Task: estimate the r2SCAN+rVV10 shifted to the HSE06 gap result for tetragonal In2SiTe (I-42d, no. 122).
Answer: refractive index at long wavelengths 3.36, electronic permittivity 11.3, refractive index at 589 nm 4.45, birefringence at long wavelengths 0.010, birefringence at 589 nm 0.098 and onset of direct absorption at 1 per μm 1.19 eV

Q: What does r2SCAN shifted to the HSE06 gap give for orthorhombic Li2PHSe4 (Pmn21, no. 31)?
A: The refractive index at long wavelengths is 2.17, the electronic permittivity is 4.70, the refractive index at 589 nm is 2.30, the birefringence at long wavelengths is 0.012, the birefringence at 589 nm is 0.009 and the onset of direct absorption at 1 per μm is 2.85 eV.

Q: What does r2SCAN+U shifted to the HSE06 gap give for tetragonal LiCoRhF6 (P42nm, no. 102)?
A: The refractive index at long wavelengths is 1.66, the electronic permittivity is 2.76, the refractive index at 589 nm is 1.69, the birefringence at long wavelengths is 0.044, the birefringence at 589 nm is 0.046 and the Abbe number is 33.

Task: estimate the r2SCAN+U shifted to the HSE06 gap result for orthorhombic BaNd2NiO5 (Immm, no. 71).
Answer: refractive index at long wavelengths 2.05, electronic permittivity 4.21, refractive index at 589 nm 2.10, birefringence at long wavelengths 0.043, birefringence at 589 nm 0.047 and Abbe number 32

Q: What does r2SCAN shifted to the HSE06 gap give for monoclinic K2Mg(SO4)2·6H2O (P21/c, no. 14)?
A: The refractive index at long wavelengths is 1.49, the electronic permittivity is 2.21, the refractive index at 589 nm is 1.49, the birefringence at long wavelengths is 0.012, the birefringence at 589 nm is 0.012 and the Abbe number is 87.
In experiments on it, the refractive index is 1.4629 (picromerite, at 589 nm) and the size of the birefringence is 0.015 (picromerite).

Task: estimate the r2SCAN shifted to the HSE06 gap result for monoclinic K3H5P4O14 (C2/c, no. 15).
Answer: refractive index at long wavelengths 1.52, electronic permittivity 2.30, refractive index at 589 nm 1.52, birefringence at long wavelengths 0.026, birefringence at 589 nm 0.027 and Abbe number 87

Task: estimate the r2SCAN shifted to the HSE06 gap result for rhombohedral Tl2PbCr2O8 (R-3m, no. 166).
Answer: refractive index at long wavelengths 2.32, electronic permittivity 5.36, refractive index at 589 nm 2.46, birefringence at long wavelengths 0.048, birefringence at 589 nm 0.101 and Abbe number 11

Q: What does r2SCAN+rVV10 shifted to the HSE06 gap give for monoclinic C16H16BrF3O2 (P21, no. 4)?
A: The refractive index at long wavelengths is 1.72, the electronic permittivity is 2.95, the refractive index at 589 nm is 1.76, the birefringence at long wavelengths is 0.279, the birefringence at 589 nm is 0.338 and the Abbe number is 21.

Q: What does r2SCAN+rVV10 shifted to the HSE06 gap give for orthorhombic CuHg2AlTe4 (Pmn21, no. 31)?
A: The refractive index at long wavelengths is 3.11, the electronic permittivity is 9.66, the refractive index at 589 nm is 3.70, the birefringence at long wavelengths is 0.082, the birefringence at 589 nm is 0.191 and the onset of direct absorption at 1 per μm is 1.10 eV.

Task: estimate the r2SCAN shifted to the HSE06 gap+SOC result for Bi3TiNbO9 (I4mm).
Answer: refractive index at long wavelengths 2.50, electronic permittivity 6.23, refractive index at 589 nm 2.62, birefringence at long wavelengths 0.130, birefringence at 589 nm 0.159 and Abbe number 17

Q: What does r2SCAN shifted to the HSE06 gap give for orthorhombic RbSr2SbO5 (Immm, no. 71)?
A: The refractive index at long wavelengths is 1.80, the electronic permittivity is 3.25, the refractive index at 589 nm is 1.83, the birefringence at long wavelengths is 0.042, the birefringence at 589 nm is 0.043 and the Abbe number is 42.

Task: estimate the r2SCAN shifted to the HSE06 gap+SOC result for monoclinic Tl2YBiSe4 (P2/m, no. 10).
Answer: refractive index at long wavelengths 3.53, electronic permittivity 12.5, refractive index at 589 nm 4.42, birefringence at long wavelengths 0.207, birefringence at 589 nm 0.193 and onset of direct absorption at 1 per μm 1.02 eV

Task: estimate the r2SCAN+rVV10 shifted to the HSE06 gap result for orthorhombic Tl2SrSiO4 (Pmn21, no. 31).
Answer: refractive index at long wavelengths 2.07, electronic permittivity 4.30, refractive index at 589 nm 2.19, birefringence at long wavelengths 0.055, birefringence at 589 nm 0.109 and onset of direct absorption at 1 per μm 2.61 eV

Q: What does r2SCAN+rVV10 shifted to the HSE06 gap give for Sb4O2S3 (P-1)?
A: The refractive index at long wavelengths is 2.93, the electronic permittivity is 8.60, the refractive index at 589 nm is 3.48, the birefringence at long wavelengths is 0.244, the birefringence at 589 nm is 0.906 and the onset of direct absorption at 1 per μm is 1.37 eV.

Task: estimate the r2SCAN shifted to the HSE06 gap+SOC result for monoclinic YbSnI4 (P2/m, no. 10).
Answer: refractive index at long wavelengths 2.25, electronic permittivity 5.08, refractive index at 589 nm 2.71, birefringence at long wavelengths 0.184, birefringence at 589 nm 0.617 and onset of direct absorption at 1 per μm 2.04 eV

Q: What does r2SCAN shifted to the HSE06 gap give for tetragonal Bi2Cu2O2TeS (P4mm, no. 99)?
A: The refractive index at long wavelengths is 3.46, the electronic permittivity is 12.0, the refractive index at 589 nm is 4.56, the birefringence at long wavelengths is 0.153, the birefringence at 589 nm is 0.221 and the onset of direct absorption at 1 per μm is 1.11 eV.

Q: What does r2SCAN shifted to the HSE06 gap give for orthorhombic zinc diphosphide (ZnP2) (Pna21, no. 33)?
A: The refractive index at long wavelengths is 2.93, the electronic permittivity is 8.56, the refractive index at 589 nm is 3.21, the birefringence at long wavelengths is 0.083, the birefringence at 589 nm is 0.111 and the onset of direct absorption at 1 per μm is 2.67 eV.
In the lab, ZnP2 (P41212) shows a refractive index of 3.115 (single crystal, at 632.8 nm, along c, 293 K).

Q: What does r2SCAN+U shifted to the HSE06 gap give for orthorhombic SrNiF5 (P212121, no. 19)?
A: The refractive index at long wavelengths is 1.66, the electronic permittivity is 2.76, the refractive index at 589 nm is 1.71, the birefringence at long wavelengths is 0.049, the birefringence at 589 nm is 0.070 and the Abbe number is 14.

Task: estimate the r2SCAN+rVV10 shifted to the HSE06 gap result for orthorhombic Ca5As4 (Cmce, no. 64).
Answer: refractive index at long wavelengths 2.95, electronic permittivity 8.70, refractive index at 589 nm 3.27, birefringence at long wavelengths 0.086, birefringence at 589 nm 0.082 and onset of direct absorption at 1 per μm 1.31 eV

Q: What does r2SCAN shifted to the HSE06 gap give for monoclinic Li6Zr2O7 (C2/c, no. 15)?
A: The refractive index at long wavelengths is 1.83, the electronic permittivity is 3.34, the refractive index at 589 nm is 1.86, the birefringence at long wavelengths is 0.024, the birefringence at 589 nm is 0.025 and the Abbe number is 42.

Task: estimate the r2SCAN shifted to the HSE06 gap result for orthorhombic BaSc2S4 (Cmcm, no. 63).
Answer: refractive index at long wavelengths 2.52, electronic permittivity 6.37, refractive index at 589 nm 2.74, birefringence at long wavelengths 0.080, birefringence at 589 nm 0.104 and onset of direct absorption at 1 per μm 2.46 eV

Task: estimate the r2SCAN+rVV10 shifted to the HSE06 gap result for trigonal ordered Cs1.5RbNa0.5As (P3m1, no. 156).
Answer: refractive index at long wavelengths 2.72, electronic permittivity 7.37, refractive index at 589 nm 3.14, birefringence at long wavelengths 0.103, birefringence at 589 nm 0.900 and onset of direct absorption at 1 per μm 0.76 eV

Task: estimate the r2SCAN+rVV10 shifted to the HSE06 gap result for monoclinic GeAsP (P21, no. 4).
Answer: refractive index at long wavelengths 3.45, electronic permittivity 11.9, refractive index at 589 nm 4.26, birefringence at long wavelengths 0.121, birefringence at 589 nm 0.123 and onset of direct absorption at 1 per μm 1.92 eV

Task: estimate the r2SCAN+rVV10 shifted to the HSE06 gap result for monoclinic rubidium tetrachloroaurate (RbAuCl4) (C2/c, no. 15).
Answer: refractive index at long wavelengths 1.93, electronic permittivity 3.73, refractive index at 589 nm 2.02, birefringence at long wavelengths 0.169, birefringence at 589 nm 0.198 and Abbe number 11
In the lab, RbAuCl4 (C2/c) shows a refractive index of 1.902 (at 589 nm, greatest principal value).

Task: estimate the r2SCAN shifted to the HSE06 gap result for monoclinic Cs2PdPu3O12 (C2/m, no. 12).
Answer: refractive index at long wavelengths 2.66, electronic permittivity 7.06, refractive index at 589 nm 2.55, birefringence at long wavelengths 0.589, birefringence at 589 nm 0.297 and onset of direct absorption at 1 per μm 1.37 eV

Q: What does r2SCAN+rVV10 shifted to the HSE06 gap give for monoclinic C10H13N3O7 (P21, no. 4)?
A: The refractive index at long wavelengths is 1.66, the electronic permittivity is 2.76, the refractive index at 589 nm is 1.70, the birefringence at long wavelengths is 0.225, the birefringence at 589 nm is 0.266 and the Abbe number is 23.

Task: estimate the r2SCAN+rVV10 shifted to the HSE06 gap result for triclinic C22H30MgN4O12 (P-1, no. 2).
Answer: refractive index at long wavelengths 1.70, electronic permittivity 2.89, refractive index at 589 nm 1.74, birefringence at long wavelengths 0.215, birefringence at 589 nm 0.252 and Abbe number 23

Task: estimate the r2SCAN+rVV10 shifted to the HSE06 gap result for Sr2AlGeP (P21/m).
Answer: refractive index at long wavelengths 3.40, electronic permittivity 11.5, refractive index at 589 nm 3.48, birefringence at long wavelengths 0.647, birefringence at 589 nm 0.621 and onset of direct absorption at 1 per μm 1.27 eV

Task: estimate the r2SCAN shifted to the HSE06 gap result for triclinic Bi2O2(SO3) (P1, no. 1).
Answer: refractive index at long wavelengths 2.22, electronic permittivity 4.93, refractive index at 589 nm 2.30, birefringence at long wavelengths 0.115, birefringence at 589 nm 0.150 and Abbe number 21

Task: estimate the r2SCAN+rVV10 shifted to the HSE06 gap result for monoclinic BePH3 (C2, no. 5).
Answer: refractive index at long wavelengths 1.81, electronic permittivity 3.28, refractive index at 589 nm 1.86, birefringence at long wavelengths 0.138, birefringence at 589 nm 0.160 and Abbe number 26

Task: estimate the r2SCAN shifted to the HSE06 gap result for orthorhombic cesium osmiamate (CsOsO3N) (Pnma, no. 62).
Answer: refractive index at long wavelengths 1.92, electronic permittivity 3.70, refractive index at 589 nm 1.98, birefringence at long wavelengths 0.115, birefringence at 589 nm 0.136 and Abbe number 21

Task: estimate the r2SCAN+U shifted to the HSE06 gap result for monoclinic Na2BiMoF8 (P2/m, no. 10).
Answer: refractive index at long wavelengths 1.66, electronic permittivity 2.76, refractive index at 589 nm 1.69, birefringence at long wavelengths 0.057, birefringence at 589 nm 0.061 and onset of direct absorption at 1 per μm 4.63 eV